Computed values

* MgZn5O6 in P3m1: HSE06 hybrid DFT computed direct gap E$_g$,dir 2.748 eV
* orthorhombic SrO$_3$ in Aea2, pressure: 15 GPa: HSE06 hybrid DFT computed direct gap E$_g$,dir 4.762 eV
* cubic Cs$_2$TlIrCl$_6$ in Fm$\bar{3}$m: HSE06 hybrid DFT computed direct gap E$_g$,dir 3.282 eV
* tetragonal PtS (platinum monosulfide) in P4$_2$/m, -3% axial strain in the [110] direction: HSE06 hybrid DFT computed direct gap E$_g$,dir 1.248 eV; vs experiment: unstrained PtS (tetragonal, B17, P42/mmc): optical gap 0.8 eV (polycrystal)
* tetragonal BaCaF$_4$ in I4$_1$/amd: r²SCANh computed direct gap E$_g$,dir 8.595 eV
* cubic KSrAs in F$\bar{4}$3m: HSE06 hybrid DFT computed direct gap E$_g$,dir 2.112 eV, harmonic mean of the directional hole effective masses 1.268 m0
* inverse spinel magnesium orthotitanate in Imma: HSE06 hybrid DFT computed direct gap E$_g$,dir 4.389 eV
* trigonal Al$_2$BPAs$_2$ in P3m1, (0001) biaxial strain, ε = -1%: DFT (PBEsol) computed direct gap E$_g$,dir 0.343 eV
* monoclinic GaAlB$_2$As$_4$ in Cm: HSE06 hybrid DFT computed direct gap E$_g$,dir 1.535 eV
* trigonal RbCu$_3$SSe in P3m1: rev-vdW-DF2 computed direct gap E$_g$,dir 1.653 eV
* MgZn3S4 in P-4m2, on the lattice of CdZn3S4: DFT-LDA computed direct gap E$_g$,dir 1.998 eV; vs experiment: Zn0.75Mg0.25S (alloy, P63mc): band gap 3.95 eV (film, 300 K, optical transmission)
* trigonal Sr$_3$Ag$_2$Mg$_2$P$_4$ in P$\bar{3}$m1, (10$\bar{1}$0) biaxial strain, ε = -2%: CAM-B3LYP computed direct gap E$_g$,dir 3.881 eV, E(ε) − E(0) 8.153 meV/atom, mean in-plane stress σ$_∥$ (positive = tensile) -2.691 GPa
* Cs5CuSb2 in R-3m: CAM-B3LYP computed direct gap E$_g$,dir 4.224 eV
* trigonal Cs$_2$ZrF$_6$ (cesium hexafluorozirconate) in P$\bar{3}$m1: optB88-vdW computed direct gap E$_g$,dir 6.878 eV
* orthorhombic Rb$_2$PdF$_3$Cl in Amm2, +6.75% [001]/[010] shear strain: WC computed direct gap E$_g$,dir 1.696 eV
* Li₂HgSnSSe₃ in Cm: HSE06 hybrid DFT computed direct gap E$_g$,dir 1.885 eV